Task: estimate the TASK result for tetragonal Cs2MoOF5 [I4mm, tetragonal] (-3.6% biaxial strain in the (001) plane, other dimensions held).
Answer: maximum site-projected spin moment 0.971 μ_B

Q: What does DFT (PBEsol) give for rhombohedral V2IrC [R3m, rhombohedral] (+1% uniaxial strain along [11-20]) (remark: without LO-TO splitting)?
A: The highest phonon wavenumber at q = 0 (without LO–TO splitting) is 757 cm⁻¹.

Q: What does OFR2 give for D022 tantalum trialuminide [I4/mmm, tetragonal] (+0.75% shear strain between [100] and [001])?
A: The calculated VBM–CBM gap is 0.00 eV.
In experiments on unstrained TaAl3 (I4/mmm), the band gap is 0 eV (metallic, no gap).

Q: What does rev-vdW-DF2 give for tetragonal CsIn4I5 [I4/m, tetragonal] (remark: doubtful: it includes the strain energy of another functional's geometry)?
A: The heat of formation is -0.91 eV per atom.

Task: estimate the r2SCAN meta-GGA result for orthorhombic SrCaBr4 [Cmmm, orthorhombic] (remark: without LO-TO splitting).
Answer: highest phonon wavenumber at q = 0 (without LO–TO splitting) 189 cm⁻¹

Task: estimate the DFT (PBEsol) result for rhombohedral ScCd2BiO6 [R3, rhombohedral].
Answer: harmonic average of the effective mass of holes over crystal directions 2.534 mₑ, Hill shear modulus 62.13 GPa, VRH-averaged elastic modulus E 163.4 GPa, C11 261.1 GPa and C12 132.0 GPa

Q: What does DFT (PBEsol) give for trigonal LiTlZrF6 [P312, trigonal]?
A: The calculated minimum direct band gap is 5.668 eV.

Task: estimate the revTPSS result for MoCuNi2 [Pmm2].
Answer: V/N 11.9 A^3/atom

Task: estimate the DFT (PBEsol) result for Cd4MgSe5 [R-3m].
Answer: V/N 21.9 A^3/atom

Q: What does MACE-MPA-0 (machine-learned potential) give for damiaoite (PtIn2) (+0.75% uniaxial strain along [110])?
A: The energy relative to the unstrained structure is 0.313 meV per atom and the stress along the uniaxial loading direction (positive for tension) is 0.594 GPa.

Task: estimate the vdW-DF2 result for rhombohedral cesium metaniobate [R3m, rhombohedral] (remark: doubtful: the cell is unstable against strain in DFT).
Answer: C11 119.2 GPa, C12 33.74 GPa, C13 5.16 GPa, C33 121.8 GPa and C44 5.04 GPa

Task: estimate the HSE06 hybrid DFT result for rhombohedral Cd5SSeTe3 [R3m, rhombohedral] (+1.6% uniaxial strain along [0001], other dimensions held).
Answer: lowest optical-branch frequency at the BZ center (negative for an imaginary mode) 23.11 cm⁻¹

Task: estimate the PET-OMat-S+D3(BJ) (machine-learned potential) result for rhombohedral lithium hexachlorohafnate [R-3, rhombohedral] (-3% uniaxial strain along [11-20]).
Answer: energy relative to the unstrained structure 2.899 meV per atom and stress along the uniaxial loading direction (positive for tension) -1.440 GPa

Q: What does r2SCAN meta-GGA give for cubic zirconium(III) nitride (-2.4% biaxial strain in the (111) plane)?
A: The cell length a is 4.546 Å, the D_calc is 7.449 g/cc, the average nearest-neighbour interatomic distance is 2.273 Å, the smallest first-neighbour distance of zirconium is 2.273 Å, the longest Zr–neighbour distance in the first coordination sphere is 2.273 Å and the relative change in the (111) interplanar spacing is 2.113 %.
Measurements on unstrained ZrN (NaCl type, Fm-3m) find a density of 7.349 g/cm³ (X-ray density). Measurements on unstrained ZrN (fcc, Fm-3m) find a = 4.578 Å.

Task: estimate the DFT (PBEsol) result for Sc4FeRu3 [Im-3m].
Answer: calculated VBM–CBM gap 0.00 eV

Task: estimate the DFT (PBEsol) result for BaYPd2Al4 [Amm2].
Answer: lowest optical-branch frequency at the BZ center (negative for an imaginary mode) 76.47 cm⁻¹, electron-phonon coupling strength λ 0.627 and electron MFP at 300 K 3.785 nm

Q: What does optB86b-vdW give for tetragonal CaLiBi [I4/mmm, tetragonal]?
A: The mean density of states in a window of roughly ±0.2 eV centred on EF is 0.290 states/eV per atom.

Task: estimate the PET-MAD-S 1.6 (machine-learned potential) result for Sn2Pt2S7Te [Cm] (+5.4% shear strain between [001] and [010]) (remark: without LO-TO splitting).
Answer: highest phonon wavenumber at q = 0 (without LO–TO splitting) 328 cm⁻¹

Q: What does r2SCAN+rVV10 give for Sn2PbGeSe2Te2 [Pm] (-0.8% biaxial strain in the (001) plane)?
A: The lowest optical-branch frequency at the BZ center (negative for an imaginary mode) is 23.64 cm⁻¹.

Task: estimate the MACE-MPA-0 (machine-learned potential) result for cubic Cs2TiTeO6 [Fm-3m, cubic].
Answer: bulk modulus B 113 GPa

Task: estimate the r2SCAN meta-GGA result for monoclinic CrAgTe4 [P2/m, monoclinic] (remark: not the ground state).
Answer: ⟨dNN⟩ (Ag site, 4-fold coordination) 2.725 Å

Task: estimate the HSE06 hybrid DFT result for rhombohedral strontium zincate [R-3m, rhombohedral] (+2% biaxial strain in the (10-10) plane).
Answer: calculated minimum direct band gap 4.362 eV
In experiments on SrZnO2 (Pnma), the band gap is 3.95 eV (nanostructure, optical absorption edge).

Q: What does DFT-LDA give for tetragonal Bi3O4I [P4/mmm, tetragonal]?
A: The low-frequency dielectric constant is 33.8.

Q: What does rev-vdW-DF2 give for trigonal SiSbH [P3m1, trigonal]?
A: The lowest optical-branch frequency at the BZ center (negative for an imaginary mode) is 311.9 cm⁻¹.